Simulation summary

When trigonal CCd2OSr [P3m1] is calculated with SevenNet-l3i5 (machine-learned potential), the volume is 18.6 A^3/atom.

We ran DFT-PBEsol on trigonal GeMgN2 [P3m1] (remark: doubtful: the gap is so narrow that the bands may be crossed or inverted) and found that its calculated VBM–CBM gap is 0.10 eV. Experiment gives GeMgN2 (Pna21) a band gap of 4.28 eV (film, optical transmittance).

We ran vdW-DF-C09 on trigonal AlNi2 [P-3m1] (+2% biaxial strain parallel to (11-20), zero out-of-plane strain) and found that its D(E) averaged from about 0.2 eV below to about 0.2 eV above E_F is 0.544 states/eV per atom.

We ran DFT (LDA) on cubic KP2Sb [Fd-3m] and found that its D(E) averaged from about 0.2 eV below to about 0.2 eV above E_F is 0.890 states/eV per atom.

We ran DFT-PBEsol on Au [Fm-3m] and found that its second-order elastic constant C44 is 35.52 GPa, its Poisson's ratio ν_H in the Hill approximation is 0.435, its aggregate compressional wave velocity V_P is 3.290 km/s, its v_t (polycrystal) is 1.116 km/s and its Debye temperature from elastic constants is 147.0 K. Experiment gives Au (Fm-3m) a C44 of 42 GPa (cubic, single crystal, 296.5 K), a Poisson's ratio of 0.42 (fcc, as drawn), a longitudinal speed of sound of 3240 m/s (293 K, hard-drawn), a transverse speed of sound of 1200 m/s (293 K, hard drawn) and a Debye temperature of 165 K (fcc).

When rhombohedral AlGaO4Zn [R3m] is calculated with CHGNet 0.3.0 (machine-learned potential), the volume is 10.7 A^3/atom.

When tetragonal Al11Ni2TaTi2 [P4mm] (ε_biax = +3% in the (100) plane) is calculated with PET-OMat-S (machine-learned potential), the volume is 15.6 A^3/atom.

We ran DFT (LDA) on orthorhombic HfNTi [Cmmm] (uniaxial strain ∥ [010]: -2%) and found that its D(E) averaged from about 0.2 eV below to about 0.2 eV above E_F is 0.463 states/eV per atom.

When Hf3NbN4 [C2/m] is calculated with DFT-PBEsol, the calculated VBM–CBM gap is 0.00 eV.

When trigonal AlAs3BGa [P3m1] is calculated with SevenNet-0 (machine-learned potential), the second-order elastic constant C44 is 29.55 GPa, the Poisson's ratio ν_H in the Hill approximation is 0.303, the H_V (empirical estimate) is 4.906 GPa, the aggregate compressional wave velocity V_P is 5.005 km/s, the v_t (polycrystal) is 2.658 km/s and the Debye temperature from elastic constants is 325.8 K.

We ran DFT-PBE on orthorhombic Si4TiW [F222] (+1.6% biaxial strain parallel to (001), zero out-of-plane strain) and found that its D(E) averaged from about 0.2 eV below to about 0.2 eV above E_F is 0.317 states/eV per atom, its strain energy per atom is 7.585 meV per atom and its mean in-plane stress σ_∥ (positive = tensile) is 5.280 GPa.

When hexagonal AlBNSb [P-6m2] is calculated with vdW-DF-C09, the volume is 16.5 A^3/atom.

When W is calculated with LAK, the D(E) averaged from about 0.2 eV below to about 0.2 eV above E_F is 0.348 states/eV per atom, the average band velocity magnitude at E_F is 8.757 10⁵ m/s, the isotropic shear modulus μ (Hill approximation) is 150.9 GPa, the Young's modulus (Voigt–Reuss–Hill average) is 388.8 GPa, the second-order elastic constant C11 is 534.5 GPa and the second-order elastic constant C12 is 191.8 GPa. When W (Im-3m) is measured, the shear modulus is 151.4 GPa (single crystal), the Young's modulus is 407 GPa (bcc, 298 K), the C11 is 501 GPa (bcc, single crystal, 298 K) and the C12 is 198 GPa (bcc, single crystal, 298 K).

When GeSn5N8 [Pm] (+2% biaxial strain in the (001) plane) is calculated with DFT-PBE, the lattice parameter along the a axis is 8.875 Å, the unit-cell parameter b is 3.477 Å, the c-axis lattice parameter is 8.744 Å, the density is 5.563 g/cm^3, the mean nearest-neighbor separation is 2.006 Å and the minimum first-shell distance around Ge is 1.859 Å.

We ran PET-OMat-S (machine-learned potential) on tetragonal CoNi2RuSi8 [P4mm] (remark: without LO-TO splitting) and found that its highest phonon wavenumber at q = 0 (without LO–TO splitting) is 375 cm^-1.

When a 2D sheet of HfSSe is calculated with DFT (LDA), the lowest ω_opt(Γ) (< 0 if imaginary) is 51.67 cm^-1.

We ran DFT-PBEsol on beta-tin Si [I41/amd] and found that its lattice parameter along the a axis is 4.766 Å, its c-axis lattice parameter is 2.648 Å, its density is 3.101 g/cm^3, its mean nearest-neighbor separation is 2.473 Å, its minimum first-shell distance around Si is 2.473 Å and its longest center-to-vertex distance in the Si coordination polyhedron is 2.648 Å. When Si (α) is measured, the density is 2.33 g/cm³ (298 K).

We ran PBE+D3(BJ) on monoclinic CdS3Sb [C2/m] and found that its calculated VBM–CBM gap is 0.73 eV.

When tetragonal CdO [P42/mnm] is calculated with PBE+D4, the E − E_ZB is 20.27 meV per atom.

When SnZnO2 [P21/m] is calculated with DFT-HSE06, the calculated minimum direct energy gap is 2.437 eV.

When rock-salt HfN (uniaxial strain ∥ [001]: -3%) is calculated with SevenNet-0 (machine-learned potential), the strain energy per atom is 14.89 meV per atom and the uniaxial stress σ (positive in tension) is -14.67 GPa.

When tetragonal BaIrO4Sr [I4mm] is calculated with SevenNet-0 (machine-learned potential), the compression modulus is 109 GPa.

When triclinic O14P4SrV2 [P-1] (uniaxial strain ∥ [010]: +0.75%) is calculated with DFT-PBEsol, the magnetic moment per atom is 0.19 μB per atom.

We ran PET-OMat-S (machine-learned potential) on monoclinic ordered Cd0.5Zn0.5WO4 [P2] (external pressure of 5 GPa) and found that its volume is 12.0 A^3/atom.

We ran DFT-PBEsol on BaMn2Bi2 [I4/mmm] (remark: not the ground state) and found that its D(E) averaged from about 0.2 eV below to about 0.2 eV above E_F is 0.948 states/eV per atom, its spin polarization near E_F is -46.44 % and its largest atomic spin magnetic moment is 3.674 Bohr magnetons. In the lab, it shows an ordered moment of 3.83 μB (ThCr2Si2-type, single crystal, for Mn, 4 K, single-crystal neutron diffraction).

We ran DFT-PBEsol on tetragonal Al2Ir [P4/mmm] and found that its ΔH_f is -0.59 eV per atom.

We ran DFT-PBEsol on tetragonal Ba3O9Ti2Zr [P4/mmm] and found that its volume is 13.3 A^3/atom.

When IrNiSi [F-43m] is calculated with DFT-PBE, the D(E) averaged from about 0.2 eV below to about 0.2 eV above E_F is 0.816 states/eV per atom and the average band velocity magnitude at E_F is 3.624 10⁵ m/s.

When tetragonal O2Ti [P42/nmc] (fixed HfO2 cell) is calculated with DFT-PBEsol, the harmonic average of the effective mass of holes over crystal directions is 1.352 m_0. Experiment gives unstrained O2Ti (anatase, I41/amd) a hole mass of 0.8 m_e (298 K).

We ran rSCAN on a 2D sheet of ordered HfTe0.5Se0.5S (biaxial strain ε_∥ = +1%) and found that its EA is 4.95 eV.

We ran DFT-PBEsol on trigonal Te [P3121] (ε_biax = +2% in the (0001) plane) and found that its lowest ω_opt(Γ) (< 0 if imaginary) is 82.56 cm^-1.

We ran PET-OMat-S (machine-learned potential) on BiAlPAs [P3m1] and found that its ΔH_f is -0.09 eV per atom.